Computed values

trigonal ordered RbSe0.75S0.25 (#156) / HSE (remark: without LO-TO splitting) / highest Γ-point phonon frequency: 374 cm-1
orthorhombic NiZnO2 (#47) / N12 (remark: doubtful) / reciprocal of the direction-averaged inverse hole effective mass: 1.397 m₀
RhAu2Zn3 (P4/mmm) / HISS / D(E) averaged from about 0.4 eV below to about 0.4 eV above EF: 0.189 states/eV per atom
orthorhombic Al5NbTi2 (#25) / GGA-PBEsol / θD from the mean sound velocity: 581.5 K
gupeiite (Fe3Si), uniaxial [110] strain of -3.6% / MACE-MPA-0 (machine-learned potential) / atomic volume: 11.1 Å3/atom; vs experiment: unstrained Fe3Si (Fm-3m): volume 11.34 Å³/atom (diffraction)
orthorhombic Al4NP2As (#25), uniaxial [001] strain of +1% / GGA-PBEsol / atomic volume: 17.9 Å3/atom
triclinic ordered Ta0.5Nb0.5WMo4 (#2), +2.4% biaxial strain parallel to (100) / GGA-PBEsol (remark: without LO-TO splitting) / highest Γ-point phonon frequency: 266 cm-1
tetragonal ordered MgGe0.5Si0.5N2 (#82) / r²SCAN / effective mass of electrons: 0.38 m₀
rhombohedral ZnSiN2 (#166), +2.4% [0001] uniaxial strain, lateral dimensions fixed / mBJ / theoretical band gap: 3.59 eV
Pb2GeSiO8 (C2/m) / GGA-PBEsol (remark: without LO-TO splitting) / highest Γ-point phonon frequency: 729 cm-1
trigonal Nb2TaTiC2 (#156) / PET-OMAD-S (machine-learned potential) / atomic volume: 13.5 Å3/atom
rock-salt TaC, uniaxial [111] strain of +3% / HSE / theoretical band gap: 0.00 eV